MoSSe (P-6m2)
functional: GW (G₀W₀@LDA)
remark: doubtful
calculated band gap: 0.65 eV
measured: MoSSe (P3m1): optical gap 1.68 eV (film, 1 layer, photoluminescence)

tetragonal CdKSb (P4/nmm), ε = +1.5% along [110], all other strain components zero
functional: DFT-r2SCAN
calculated band gap: 0.00 eV

tetragonal ordered ZnS0.5Se0.5 (P-4m2)
functional: HSE06@PBE
calculated band gap: 2.53 eV

orthorhombic CoNiPtRu (Pmmm)
functional: DFT-r2SCAN
calculated band gap: 0.00 eV

monoclinic ordered Sn0.5Si0.5O2 (P2)
functional: DFT-r2SCAN
calculated band gap: 3.32 eV

diamond cubic elemental silicon
functional: PW91
calculated band gap: 0.60 eV
measured: band gap 1.12 eV (adamantine, 300 K)

monoclinic PtS4Ta (P2/m), under 3 GPa
functional: DFT (LDA)
calculated band gap: 0.00 eV

orthorhombic BN (boron nitride) (Fmm2), (010)-plane biaxial strain: -3.6%
functional: HSE06@PBE
calculated band gap: 4.81 eV
measured: unstrained BN (hexagonal, P63/mmc): band gap 6.4 eV (approximate)

TaSbO5 (P2/m)
functional: PBEsol+U
calculated band gap: 0.29 eV

ZnGeI4, sheet
functional: GLLB-SC
calculated band gap: 2.35 eV

rhombohedral ordered GaSb0.75As0.25 (R3m)
functional: RPBE
calculated band gap: 0.00 eV
measured: GaSb0.75As0.25 (alloy, F-43m): band gap 0.68 eV (polycrystal, 300 K, optical)

trigonal AlAs3GaIn (P3m1)
functional: GW (G₀W₀@PBE)
calculated band gap: 0.61 eV

chalcopyrite In0.5Ga0.5P, (001)-plane biaxial strain: -3%
functional: HSE06@PBE
calculated band gap: 2.06 eV
measured: unstrained In0.5Ga0.5P (alloy, F-43m): band gap 1.9 eV (298 K, direct, random alloy (disordered Ga/In))

triclinic Br7ITaY (P1)
functional: PBE+D3(BJ)
calculated band gap: 1.24 eV

orthorhombic MgPbS2 (Pmmn), ε = +2% along [100], all other strain components zero
functional: GLLB-SC
calculated band gap: 2.25 eV

monoclinic ordered Ga0.5Al1.5O3 (Cm)
functional: GLLB-SC
calculated band gap: 6.81 eV
measured: Ga0.5Al1.5O3 (alloy, R-3c): band gap 7.88 eV (film, XPS energy-loss onset)